Calculated properties

(103)-oriented Bi3Ba7O2 surface [I4/mmm]
functional: DFT (r2SCAN)
surface energy: 0.44 J/m²

NiCoSi4 [P4/mmm]
functional: DFT (r2SCAN)
formation energy: -0.42 eV per atom

ordered Sr0.5Ca0.5P [P-62m], bands: hse06, direction: fastest, kelvin: 250, field: 100, length: 50
functional: ensemble Monte Carlo (on r2SCAN's valleys corrected by HSE06)
electron mobility along the field by Monte Carlo at 250 K: 350 cm²/(V s)

Sn7Os3 [Im-3m]
functional: DFT (r2SCAN)
formation energy: 0.05 eV per atom

Al6MoHf [P4/mmm]
functional: DFT (r2SCAN)
density: 5.73 g/cm³
energy above competing phases: 18 meV/atom
cohesive energy: 4.57 eV/atom
states at Fermi level: 0.30 per eV per atom

LaCu2In2 [C2/m]
functional: DFT-PBEsol
density: 7.85 g/cm³
energy above competing phases: 38 meV/atom
states at Fermi level: 0.54 per eV per atom

GaCuCl4 [P-42c]
functional: r2SCAN+rVV10
volume: 23.6 Å³ per atom
measured: volume 24.90 Å³/atom (288 K, diffraction)

β-CaB4O7
functional: DFT (r2SCAN)
lattice thermal conductivity in its best direction at 300 K by the Boltzmann equation in r2SCAN: 10.48 W/(m K)